Simulation summary

With LDA, we obtain for Ca3AuN (space group Pm-3m) (compare: mixture) a volume V calculated within the local density approximation (LDA) of 20.76 A^3/atom and a LDA formation energy of -0.908 eV atom⁻¹. Experiment gives it a volume of 22.42 Å³/atom (diffraction). With r²SCAN, we obtain for ScTa4C5 (space group R-3m) an E_form of -0.8 eV atom⁻¹. Calculations on the orthorhombic MoB(150) surface with r²SCAN yield a workfunction of 4.6 eV. Calculations on Sc2RuIn (space group P4/mmm) with r²SCAN yield a G-modulus of 55 GPa and a Young's modulus (Y) of 139 GPa. Calculations on Mg4Pd3Cu (space group R-3m) with r²SCAN yield an incompressibility of 96 GPa. With r²SCAN, we obtain for the (11-1) surface of CsKTiO3 (space group C2/c) an E_surf of 0.4 J/m². Calculations on Li2AgPS4 (space group Pmn21) with HSE06, with r²SCAN's spin-orbit correction yield a calculated photodiode band gap of 3.65 eV. With r²SCAN+rVV10, we obtain for RhAuBi4 (space group P4/mmm) an E_form of -0.1 eV atom⁻¹. With HSE, we obtain for K3AuS2 (space group R-3c) a calculated electronic band gap of 3.4 eV. With r²SCAN+rVV10, we obtain for the (111) surface of ThO2 (space group Fm-3m) an E_surf of 1.2 J/m². With r²SCAN+rVV10, we obtain for K2Pd3Se4 (space group Fddd) a net spin moment of 0.0 μ_B/atom. With r²SCAN, we obtain for the (121) surface of PbNbO3 (space group Imma) a workfunction of 3.6 eV. With r²SCAN+rVV10, we obtain for Mg2InTaO6 (space group R3) a density of 6.58 g cm⁻³, an energy relative to competing phases of 19 meV per atom and an E_coh per atom of 5.99 eV atom⁻¹. Calculations on Pr4Co2Sn5 (space group C2/m) (gap: HSE06, wavelength: 365, period: 100, width: 30, height: 150) with r²SCAN, with independent particles yield an optical constant n of the film at a wavelength of 365 nm of 2.72 and a film k at 365 nm of 2.43. With HSE, we obtain for Cu2CdSiTe2S2 (space group C2) a net spin moment of 0.0 μ_B/atom. With r²SCAN+U, we obtain for NaFeO2 (space group P63/mmc) a G-modulus of 73 GPa and a Young's modulus (Y) of 184 GPa.